DFT results

| crystal | space group | method | ε(0) | experiment |
|---|---|---|---|---|
| NaBa4Sb3O12 | Im-3m | HSEsol | 23.3 | static permittivity 14.8 (cubic, at 1 MHz) |
| CaSnSiO5 | C2/c | r²SCANh | 17.1 | static permittivity 11.4 (polycrystal, microwave dielectric measurement) |
| Dy3Ga5O12 (dysprosium gallium garnet) | Ia-3d | revPBE | 15.3 | static permittivity 12.15 (ceramic, at 14.6 GHz) |
| CdTe (cadmium telluride) | - | r²SCAN+D4 | 10.5 | static permittivity 10.4 (zincblende) |